Simulation summary

L12 Al3U / optB86b-vdW / length of lattice vector a: 4.260 Å [experiment: a = 4.28 Å (L1_2 (AuCu3 type))]
rutile NiF2 (P42/mnm) / DFT (PBE) / length of lattice vector a: 4.720 Å / unit-cell parameter c: 3.095 Å [experiment: a = 4.651, c = 3.084 Å (tetragonal)]
CoTiO3 (R-3) / rVV10 / length of lattice vector a: 5.096 Å / unit-cell parameter c: 13.991 Å [experiment: a = 5.066, c = 13.918 Å (ilmenite type, 298 K, X-ray diffraction)]
atokite (SnPd3) / OFR2 / length of lattice vector a: 3.979 Å [experiment: a = 3.978 Å (ordered Cu3Au type)]
AlLa (Cmcm) / optB88-vdW / length of lattice vector a: 9.468 Å / b-axis lattice constant: 7.756 Å / unit-cell parameter c: 5.762 Å
Rb2CO3 (P21/c) / DFT (PBEsol) / length of lattice vector a: 5.840 Å / b-axis lattice constant: 9.957 Å / unit-cell parameter c: 7.485 Å / unit cell parameter beta: 97.10 °
Cs2SnP2Se6 (P21/c) / optB86b-vdW / length of lattice vector a: 10.149 Å / b-axis lattice constant: 13.049 Å / unit-cell parameter c: 10.843 Å / unit cell parameter beta: 94.14 °
half-Heusler SnPtMn / revPBE / length of lattice vector a: 6.262 Å [experiment: a = 6.263 Å (diffraction)]